compound, space group, case, theory, result, experiment
blue vitriol (CuSO₄·5H₂O), -, -, revTPSS, net magnetic moment 0.05 μB per atom, -
fcc calcium metal, -, -, r2SCAN+D4, isotropic shear modulus 8.98 GPa; isotropic Young's modulus 23.4 GPa; isotropic Poisson's ratio 0.303; elastic constant C11 24.5 GPa; elastic constant C12 17.4 GPa; elastic constant C13 17.4 GPa, "shear modulus = 7.9 GPa (α (A1), 298 K), Young's modulus = 19.61 GPa (sublimed calcium, Martens mirror extensometer), Poisson's ratio = 0.31 (348 K), C11 = 28 GPa, C12 = 16 GPa (single crystal)"
rock-salt yttrium monoantimonide, -, -, DFT-PBEsol, bulk modulus 66 GPa, bulk modulus = 58 GPa
K3NaSn3Se8, P4/nbm, -, rVV10, formation energy -0.77 eV per atom, -
CdSb-type zinc monoantimonide, -, -, r2SCAN+D3, bulk modulus 59 GPa, "bulk modulus = 54.75 GPa (single crystal, 300 K, Hill average of ultrasonic elastic constants)"
orthorhombic PbAlO(BO₃), Pnma, -, "RPBE, Reuss's bound, as under hydrostatic pressure", bulk modulus 56 GPa, -
livingstonite HgSb₄S₈, -, -, r2SCANh, lattice constant a 22.011 Å; lattice constant b 4.138 Å; lattice constant c 30.395 Å; cell angle β 103.65 degrees, -
cubic Laves phase ZrCr₂, -, -, DFT-PBE, net magnetic moment 0.00 μB per atom, -
Pd, Fm-3m, -, revPBE+D3, volume 14.4 Å³ per atom, volume = 14.71 Å³/atom (diffraction)
rock-salt lead(II) telluride, -, -, r2SCAN+D3, lattice constant a 6.493 Å, "a = 6.46 Å (single crystal, 300 K)"
zinc-blende CdS, F-43m, -, rVV10, isotropic shear modulus 15.2 GPa; isotropic Young's modulus 41.7 GPa; isotropic Poisson's ratio 0.375; elastic constant C11 66.4 GPa; elastic constant C12 49.9 GPa; elastic constant C13 49.9 GPa, "CdS (P63mc): Young's modulus = 45 GPa, Poisson's ratio = 0.364 (isotropic average of measured elastic constants); CdS (hexagonal, P63mc): shear modulus = 15 GPa (293 K, polycrystal average from single-crystal data)"
orthorhombic SrMgSnSe₄, Fdd2, -, vdW-DF3-opt2, formation energy -1.11 eV per atom, -
MgAl2O4 spinel, Fd-3m, on the r2SCAN structure, evGW0, calculated least direct gap 9.07 eV, -
zinc-blende gallium(III) arsenide, F-43m, -, DFT-PBEsol, bulk modulus 69 GPa, bulk modulus = 75.5 GPa
monoclinic PbCrO₄ (lead(II) chromate), P2₁/c, -, DFT-PBEsol, lattice constant a 6.752 Å; lattice constant b 7.417 Å; lattice constant c 8.676 Å; cell angle β 126.86 degrees, "b = 7.41, c = 6.779 Å (monazite-type monoclinic, 300 K, P21/n setting, powder XRD, on the paper's own axes)"
MgO, Fm-3m, -, vdW-DF-cx, volume 9.5 Å³ per atom, "volume = 9.28 Å³/atom (77 K, diffraction)"
orthorhombic Cr₃B₄, Immm, at the r²SCAN equilibrium geometry, RPA, formation energy -0.41 eV per atom, "formation enthalpy = -281.2 kJ/mol (orthorhombic, 298 K)"
Cr2O3, R-3c, -, vdW-DF3-opt2, spin moment of Cr 2.17 μB, "ordered moment = 2.76 μB (corundum, for Cr)"
monoclinic AlVTe₂O₈, P2₁/c, -, PBE+U, lattice constant a 8.321 Å; lattice constant b 4.896 Å; lattice constant c 17.841 Å; cell angle β 112.42 degrees, "a = 7.935 Å (298 K, X-ray diffraction, on the paper's own axes)"
monoclinic CaCuP₂O₇, P2₁/c, -, PBE+D3, lattice constant a 5.249 Å; lattice constant b 8.063 Å; lattice constant c 13.268 Å; cell angle β 112.02 degrees, -
B2 LaAg, -, -, r2SCAN0, elastic constant C33 89.0 GPa; elastic constant C44 24.3 GPa; elastic constant C66 24.3 GPa, "C44 = 20.9 GPa (270 K, elastic constant measurement)"
w-indium(III) nitride, -, -, BEEF-vdW, volume 16.3 Å³ per atom, volume = 15.39 Å³/atom (diffraction)
defect chalcopyrite CdGa2S4, I-4, -, optB86b-vdW, formation energy -0.72 eV per atom, -
orpiment (As2S3), P21/c, -, DFT-HSE06, lattice constant a 4.683 Å; lattice constant b 11.064 Å; lattice constant c 12.065 Å; cell angle β 112.49 degrees, "a = 4.263, b = 9.606, c = 12.184 Å (monoclinic alpha (orpiment), 300 K, P21/c setting, synchrotron powder XRD, on the paper's own axes)"